Calculated properties

At the r²SCAN+rVV10 level, triclinic VRuCoPt (P1̄) shows an average volume per atom of 13 A^3/atom.
According to r²SCAN, rhombohedral Ga₄Al₃PAs₆ (R3m) (uniaxial strain ε = +1.5% along [0001]) has an average volume per atom of 23 A^3/atom.
At the GGA-PBEsol level, monoclinic HfVSe₄ (P2/m) (remark: doubtful: it includes the strain energy of another functional's geometry) shows a formation energy of -1.0 eV per atom.
According to GGA-PBEsol, rhombohedral CdO (R3m) (uniaxial strain ε = +2% along [0001]) has a lowest optical phonon frequency at Γ (imaginary shown as negative) of 43.16 cm⁻¹.
At the r²SCAN level, rhombohedral IrAuCu₂ (R3m) (cell parameters taken from NiAuCu₂) (remark: without LO-TO splitting) shows a highest-frequency Γ mode without LO–TO splitting of 300 cm⁻¹.
At the r²SCAN+D3(BJ) level, ZrSn2S4Se2 (Cm) (+1.5% biaxial strain in the (010) plane) shows a lattice parameter a of 13.86 Å, a lattice parameter b of 3.701 Å, a cell parameter along the c axis of 9.091 Å, a mass density of 4.543 g/cm³, an average nearest-neighbour interatomic distance of 2.585 Å and a shortest Se–neighbor distance in the first coordination shell of 2.651 Å.
At the r²SCAN level, orthorhombic CsAuMgTe₂ (Cmme) (-3% (010) biaxial strain) shows an average volume per atom of 35 A^3/atom.
Experimentally, BaZn (Pm-3m) has a = 4.09 Å (CsCl type). At the r²SCAN level, cubic BaZn (Pm3̄m) shows a mass density of 4.936 g/cm³, an average nearest-neighbour interatomic distance of 3.538 Å, a lattice parameter a of 4.086 Å and a mean Ba-site bond distance (CN = 8) of 3.538 Å.
According to r²SCAN, SnGeSi6 (P-42m) has a ΘD (elastic) of 490.2 K.
At the rev-vdW-DF2 level, cubic Sc₂AgSn (Fm3̄m) shows a formation energy of -0.5 eV per atom.
According to HSE06, La5ScIn2N2 (I4/mmm) has a DOS near EF (about ±0.2 eV) of 0.409 states/eV per atom.
At the B1WC level, NdSeF (Cmme) (on the lattice of NdTeF) shows a maximum site-projected spin moment of 2.868 Bohr magnetons.
According to optB88-vdW, Cu2Si (R-3m) has a DOS near EF (about ±0.2 eV) of 0.266 states/eV per atom.
According to HSE06, cubic CaYCuAl (F4̄3m) has a bulk modulus of 52 GPa.
At the r²SCAN+SOC level, tetragonal Ag₄SnBi (P4/mmm) shows a DOS near EF (about ±0.2 eV) of 0.330 states/eV per atom.
When Mg2Si (Fm-3m) at ambient pressure is measured, the volume is 21.34 Å³/atom (diffraction). At the SG4 level, cubic Mg₂Si (Fm3̄m) (at 6 gigapascals) shows an average volume per atom of 19 A^3/atom.
According to GGA-PBEsol, rhombohedral V₂PdC (R3m) has a lowest optical phonon frequency at Γ (imaginary shown as negative) of 109.1 cm⁻¹.
According to GGA-PBEsol, monoclinic Mg₂BeHg₃Se₃Te₃ (Cm) has a lowest optical phonon frequency at Γ (imaginary shown as negative) of 26.03 cm⁻¹.
At the HSE06 level, monoclinic RbLiZnS₂ (C2/c) ((100)-plane biaxial strain: +4.5%, cell clamped out of plane) shows a calculated bandgap energy of 3.4 eV.
At the AM05 level, monoclinic InGaSTe (Pm) (remark: doubtful: it includes the strain energy of another functional's geometry) shows a formation energy of -0.3 eV per atom.
At the PET-OMat-S (machine-learned potential) level, tetragonal Nb₆WZn (I4/mmm) (remark: without LO-TO splitting) shows a highest-frequency Γ mode without LO–TO splitting of 221 cm⁻¹.
Measurements on PbS (Fm-3m) find a band gap of 0.41 eV (direct). According to DD-RSH-CAM, monoclinic PbS (P2₁/m) has a calculated bandgap energy of 1.5 eV.
According to r²SCAN, CaMo2O5 (P21/m) has a shortest Ca–neighbor distance in the first coordination shell of 2.388 Å and a distance from calcium to the furthest atom in its first coordination sphere of 2.414 Å.
According to r²SCAN+SOC, rhombohedral PtCoO₂ (R3̄m) (+3% (101̄0) biaxial strain) (remark: doubtful: the average over energy may be far from the value at the Fermi level itself, and can even change the other way) has a DOS near EF (about ±0.2 eV) of 0.177 states/eV per atom.